DFT results

Compound & Symmetry & expt. & Theory & Remark & K$_{0}$ [GPa] \\
\hline
pyrochlore Lu$_{2}$Ge$_{2}$O$_{7}$ & - & - & DFT-PBEsol & - & 214 \\
trigonal S2 Si1 & #154 & - & DFT-PBEsol & - & 35 \\
monoclinic Al2 Ga4 N3 P3 & #8 & - & MACE-MPA-0 (machine-learned potential) & - & 93 \\
cubic H6 Na2 Pt1 & #225 & - & MACE-MPA-0 (machine-learned potential) & - & 34 \\
hcp Rh & - & Rh (fcc, Fm-3m): bulk modulus 271 GPa & GFN1-xTB (tight binding) & - & 191 \\
tetragonal ordered AlP$_{0.5}$As$_{0.5}$ & #115 & - & GFN1-xTB (tight binding) & - & 69 \\
tetragonal Ba1 O6 Sn1 Sr1 Zr1 & #131 & - & MACE-MPA-0 (machine-learned potential) & - & 142 \\
rhombohedral Cd1 Pb1 Se2 & #166 & - & MACE-MPA-0 (machine-learned potential) & - & 49 \\
rhombohedral Te2 W1 & #160 & - & rVV10 & - & 41 \\
orthorhombic Be1 Zn2 & #38 & - & MACE-MPA-0 (machine-learned potential) & - & 87 \\
tetragonal Hg1 K1 Na1 Te2 & #115 & - & DFT-PBEsol & - & 24 \\
Pd2GeSi2 & I4/mmm & - & MACE-MPA-0 (machine-learned potential) & doubtful: it relaxed to a cell whose proportions differ from the given one's by over 8% & 115 \\
Ru3NiRh2Al6 & Cmmm & - & PET-OMat-S (machine-learned potential) & - & 184 \\
trigonal Al2 N1 P1 & #156 & - & DFT-PBE & - & 111 \\
rock-salt LiCl & - & bulk modulus 29.8 GPa (rocksalt, 298 K, isothermal, from compiled compressibilities) & SevenNet-0 (machine-learned potential) & - & 42 \\
cubic perovskite MgSnO$_{3}$ & - & - & DFT-PBE & - & 154 \\
tetragonal ordered Sn$_{0.5}$Ge$_{1.5}$Pb & #119 & - & DFT-PBE & - & 39 \\
trigonal Ga1 In2 P2 Sb1 & #156 & - & PET-MAD-S 1.6+D3(BJ) (machine-learned potential) & - & 61 \\
orthorhombic Cu5 Ni1 Sn2 & #25 & - & PET-OMat-S (machine-learned potential) & - & 115 \\
monoclinic Ag3 Cu9 Sn4 & #6 & - & SevenNet-l3i5 (machine-learned potential) & - & 98 \\
trigonal C1 Ta1 W1 & #156 & - & PET-OMat-S (machine-learned potential) & - & 269 \\
tetragonal As1 Bi1 Ca4 & #107 & - & PBE+D3 & - & 35 \\
hexagonal In1 Te1 & #194 & In1 Te1 (I4/mcm): bulk modulus 28.7 GPa (high-pressure diffraction) & DFT (LDA) & - & 28 \\
tetragonal ordered Zr$_{0.5}$Hf$_{0.5}$N & #123 & - & DFT-PBE & - & 260 \\